Computed values

Sn3In8RuMg4As16 in I-4m2 / r²SCAN+rVV10 / K0 59 GPa
(0001)-oriented Al6NiLa2Si4 surface in R-3m, no spin / DFT-r2SCAN / work function 4.2 eV
Y8CN3 in R-3m, compare: mixture / LDA against the same mixture relaxed again / LDA energy relative to the mixture of competing phases 19 meV atom⁻¹
La2Ge5 in Cmmm / r²SCAN+rVV10 / D_calc 6.51 g/cm³ / E_hull (compound itself excluded from the hull) 88 meV atom⁻¹ / E_coh 4.69 eV per atom / total density of states (TDOS) at EF 0.30 per eV per atom
CaFe3Si4O12 in C2 / r²SCAN+U / calculated band-gap energy 2.6 eV
Pt3Zr in P6_3/mmc / DFT-r2SCAN / D_calc 17.24 g/cm³ / E_coh 6.78 eV per atom / total density of states (TDOS) at EF 0.18 per eV per atom
Zr8PoO8Se7 in R3 / r²SCANh / net magnetization 0.0 Bohr magnetons per atom
GaPdBa in P2_13 / DFT-r2SCAN / V/N 27 A^3/atom
AlMgON in Pca2_1 / DFT-HSE06 / formation enthalpy -2.1 eV per atom
(10-11)-oriented GaNi3Nb2 surface in P6_3/mmc / DFT-r2SCAN / work function 4.0 eV
Al7ZrTi8N16 in P-1, (031) surface / DFT-r2SCAN / specific surface energy 1.5 J m-2
AlPt7Sr2As3 in I-4m2, face: (0 0 1) / DFT-PBEsol / surface energy of the most stable (001) termination 0.73 J m-2 / electron work function ϕ of the (001) facet in its energetically favoured termination 1.97 eV
Zn8Ge4Si4SbP15 in P1 / r²SCANh / calculated band gap in the presence of spin-orbit coupling 1.71 eV / D_calc 3.96 g/cm³ / E_hull (compound itself excluded from the hull) 23 meV atom⁻¹
(021)-oriented V2TaC surface in Cmcm / DFT-r2SCAN / work function 4.3 eV
Cu2PSe3 in P21/c / r²SCAN+rVV10 / V/N 22 A^3/atom
SrGeSe2 in Pmc21 / DFT-r2SCAN / rigidity modulus 25 GPa / modulus of elasticity 63 GPa
PbGeS2 in P2_1/c / DFT-r2SCAN / formation enthalpy -0.5 eV per atom
Ru2Ge in Pnma / DFT-r2SCAN / K0 255 GPa
Cu8Ge3 in C2/m / r²SCAN+rVV10 / formation enthalpy 0.0 eV per atom
CeNi2As2 in I4/mmm, (103) surface / DFT-r2SCAN / specific surface energy 0.7 J m-2
Cu2CdIn2Se5 in C2221, neutral Cu vacancy / DFT-r2SCAN / net magnetic moment of the vacancy supercell relative to the pristine supercell 0.00 Bohr magnetons
Mo3V2TiB4 in Amm2 / DFT-r2SCAN / D_calc 7.41 g/cm³ / E_hull (compound itself excluded from the hull) 2 meV atom⁻¹ / E_coh 6.28 eV per atom / total density of states (TDOS) at EF 0.29 per eV per atom
L12 Pt3Cr in Pm-3m / DFT-r2SCAN / formation enthalpy -0.3 eV per atom
(100)-oriented HfSc5C4 surface in C2/m / DFT-r2SCAN / specific surface energy 1.1 J m-2
Ag4BaTe3 in P4/mmm / DFT-HSE06 / calculated band-gap energy 0.8 eV
ilmenite TiCdO3 / DFT-HSE06 / net magnetization 0.0 Bohr magnetons per atom
ZnNi6W in Cmmm / DFT-r2SCAN / formation enthalpy -0.1 eV per atom
Ga2Cu2Pa in I4/mmm / r²SCAN-L / saturation magnetization 0.00 T / magnitude of the spin polarization at the Fermi level 0.00 %
wolframite-type TaGaO4 in P2/c / DFT-HSE06 / calculated Eg (direct) 5.41 eV / calculated band gap in the presence of spin-orbit coupling 5.20 eV / D_calc 8.22 g/cm³ / E_hull (compound itself excluded from the hull) 9 meV atom⁻¹; vs experimental value: band gap 4.61 eV (powder, diffuse reflectance)
HfZrN in Pmn21, (120) surface / DFT-r2SCAN / work function 3.1 eV
(110)-oriented B2 AgMg surface / DFT-r2SCAN / specific surface energy 0.9 J m-2
Zn5Se4S in R3m / derived from HSE06, and from the study of doping limits (r²SCAN+rVV10, against HSE06's band edges) / energy difference between the n-type and p-type doping limits 3.04 eV